InGa3P2Sb2 (Pm, #6) / HSE06 / V/N: 25.7 Å³ per atom
Cs2HfCl4Br2 (C2/m) / optB88-vdW / minimum optical phonon frequency ω_min at the Γ point (imaginary modes negative): 41.55 cm^-1
half-Heusler TiIrSb, [110] axis strained uniaxially by +2.4% / AM05 / theoretical bandgap energy: 0.72 eV [lab value: unstrained TiIrSb (F-43m): optical gap 2.4 eV (diffuse reflectance)]
YCo2Ge2 (I4/mmm, #139), under biaxial strain of +3% in the (001) plane / r2SCAN / V/N: 16.0 Å³ per atom
Y5Ga (P4/mmm, #123) / SevenNet-0 (machine-learned potential) / V/N: 29.7 Å³ per atom
MgZn2O3 (Imm2, #44) / r2SCAN / energy relative to the P-3m1 phase: -21.46 meV per atom
Cs3TlF4 (R3m, #160), under biaxial strain of +1% in the (0001) plane / r2SCAN / V/N: 26.6 Å³ per atom
MgAgZn2 (I4/mmm, #139) / r2SCAN / density of states within about 0.2 eV of the Fermi energy: 0.244 states/eV per atom / average band velocity magnitude at EF: 10.85 10⁵ m/s / polarization-averaged intraband plasma energy: 7.485 eV / unscreened plasma energy in the basal plane: 8.098 eV / bare c-axis plasma frequency ωp,c: 6.075 eV / orientationally averaged ρλ figure of merit: 11.24 10⁻¹⁶ Ω m²
TaVIr2O8 (Immm, #71) / HSE06 / V/N: 10.7 Å³ per atom
MgLa2HfO6 (R-3, #148) / r2SCAN / V/N: 13.1 Å³ per atom
Hf2MnRh (P4/mmm), +1.6% uniaxial strain along [110] / r2SCAN / cell parameter a: 3.206 Å / unit-cell parameter c: 6.374 Å / mass per unit volume: 13.05 g/cm^3 / mean nearest-neighbour distance: 2.729 Å / d_min(Mn–first shell): 2.707 Å / longest Mn bond length in the first coordination shell: 2.750 Å
Ta5VCN5 (P3m1, #156) / r2SCAN / phonon-limited in-plane resistivity ρab at 300 K: 17.87 uOhm cm / phonon-limited electrical resistivity ρc at 300 K: 242.4 uOhm cm / electron-phonon mass enhancement parameter λ: 0.240 / average distance an electron travels between collisions at 300 K: 11.52 nm